crystal  space group  case  theory  remark  result  experiment
NdOI  P4/nmm  -  LDA (VWN)  -  largest single-site spin moment (m_max) 3.024 Bohr magnetons  -
Fe₂B  I4/mcm  -  DFT-PBEsol  -  cell volume per atom 8.6 Å3/atom  volume = 9.24 Å³/atom (diffraction)
CeRu2Si2  I4/mmm  Ni substituting for Si, 10% Ni  DFT-PBEsol  -  N(E) within ~0.4 eV of EF 1.419 states/eV per atom; net spin magnetic moment per cell 0.000 Bohr magnetons; largest single-site spin moment (m_max) 0.000 Bohr magnetons  -
Mo2SSe3  P3m1  neutral Se vacancy (site 1 of 3), 24-atom cell  DFT (LDA)  -  theoretical energy separation between the highest filled and lowest empty states 0.000 eV  -
CrTi3ZrN5  I4mm  (110) surface, 8.6 Å film  DFT-r2SCAN  -  N(E) within ~0.2 eV of EF 0.326 states/eV per atom; spin polarization near EF -6.11 %; largest single-site spin moment (m_max) 2.680 Bohr magnetons  -
HfMoP (101̄0) surface  P6̄2m  18.0 Å thick film  DFT-PBE  -  surface energy σ 2.23 J m⁻²  -
ZnS  -  (10-10) film, about 13 Å thick  DFT-PBEsol  -  EA 4.00 eV  -
ordered Hf₀.₅Zr₀.₅ (112̄0) surface  P6̄m2  12.9 Å thick film  r2SCAN+rVV10  doubtful: it includes the strain energy of another functional's geometry  surface energy σ 2.06 J m⁻²  -
Cd2ZnS3  C2  (100) surface, 18.0 Å film  r2SCAN+D4  -  valence band maximum below the vacuum level 6.28 eV  -
Cd4ZnTe5  R3m  (11-20) surface, 4.5 Å film  DFT-r2SCAN  -  ⟨dNN⟩ 2.708 Å; z_max − z_min of the slab's atomic positions 2.889 Å; shortest interatomic distance 2.570 Å  -
Ru₂Al₃  I4/mmm  zinc at the aluminum position (next to 6 Al and 8 Ru), substitution level 1/15  SCAN  -  N(E) within ~0.4 eV of EF 0.295 states/eV per atom  -
Mn₂CoNiP₂  P2₁/m  -  PET-OMat-S (machine-learned potential)  -  bulk elastic modulus 175 GPa  -
rocksalt BaSe (0 0 1) surface  -  6.6 Å thick film  LDA (VWN)  doubtful: it includes the strain energy of another functional's geometry  surface energy σ 0.38 J m⁻²  -
ordered In₀.₅Al₀.₅As  R3m  neutral aluminum vacancy (site 1 of 2), supercell size: 32 atoms  DFT-PBEsol  -  average outward displacement of the defect's nearest neighbors -0.266 Å; max. displacement of host atoms 0.803 Å  -
ordered In₀.₄Ga₀.₄Al₀.₂P (112̄0) surface  R3m  4.0 Å thick film  DFT-PBE  -  theoretical VBM–CBM gap 1.96 eV  -
Hf4TiSnS12  P-1  -  rev-vdW-DF2  -  cell volume per atom 21.9 Å3/atom  -
ordered Ge₀.₂₅Si₀.₇₅  Cm  neutral silicon vacancy (site 1 of 9), Ge-rich environment, 36 atoms per supercell  AM05  doubtful: it includes the strain energy of another functional's geometry  defect formation energy 3.71 eV  -
CaMgO₄  P2₁/c  neutral magnesium vacancy, 24-atom cell, chemical potentials of the pure elements  MACE-MPA-0 (machine-learned potential)  -  defect formation energy 6.56 eV  -
AgCuS  Pnma  (010) surface, 7.9 Å film  DFT-PBEsol  -  ⟨dNN⟩ 2.259 Å; z_max − z_min of the slab's atomic positions 6.755 Å; shortest interatomic distance 2.133 Å  -
HfMoAs4  Cm  (010) surface, 5.0 Å film  DFT-r2SCAN  doubtful: it includes the strain energy of another functional's geometry  surface energy σ 1.57 J m⁻²  -
AlGaAs2  P4/mmm  -  PET-OMat-S (machine-learned potential)  -  Debye temperature derived from elastic moduli 309.0 K  -
CaF2-type NiSi₂ (1 1 0) surface  -  3.8 Å thick film  DFT-PBE  doubtful: it includes the strain energy of another functional's geometry  surface energy σ 1.26 J m⁻²  -
CdHg₂Zn₃Se₆ (0 1 0) surface  Cm  6.3 Å thick film  HSE06@PBE  -  valence band maximum below the vacuum level 6.25 eV  -
BaHg  R-3m  -  DFT (LDA)  -  N(E) within ~0.4 eV of EF 0.735 states/eV per atom  -
orthorhombic tridymite (SiO₂)  C222₁  (1 1 0) slab, 4.4 Å thick film  HSE06@PBE  -  theoretical VBM–CBM gap 7.35 eV  bulk SiO2 (phase not stated): band gap = 9.0 eV (indirect)
ordered Al₀.₂₅In₀.₂₅Ga₀.₅Sb₀.₅As₀.₅  Pm  -  revPBE+D3(BJ)  -  excess enthalpy over a mechanical mixture of Pm AlInGa₂Sb₄ and Pm AlInGa₂As₄ 23.15 meV per atom  -
Ge₃Sb₂Se₃Te₃  Cm  -  DFT-r2SCAN  -  formation enthalpy -0.10 eV/atom  -
Mg3Sb2  P-3m1  neutral Sb vacancy, 45-atom cell, Mg-rich  DFT-r2SCAN  doubtful  defect formation energy 1.57 eV  -
GaAl₅P₆  Pm  neutral aluminum self-interstitial, 24-atom cell, chemical potentials of the pure elements  DFT-PBEsol  -  defect formation energy 3.09 eV  -
ordered PtSe₀.₂₅S₁.₇₅  P3m1  -  PBE+D3(BJ)  without LO-TO splitting  maximum zone-center phonon frequency (no LO-TO splitting) 351 cm^-1  -
Bi4Sb2Se3Te6  Cm  sheet, 1 layer  PBE+D3(BJ)  doubtful  direction-averaged hole mass mh (harmonic mean) 0.291 m_0  -
CsCl-type LiHg  Pm-3m  -  DFT-r2SCAN  -  N(E) within ~0.4 eV of EF 0.305 states/eV per atom  -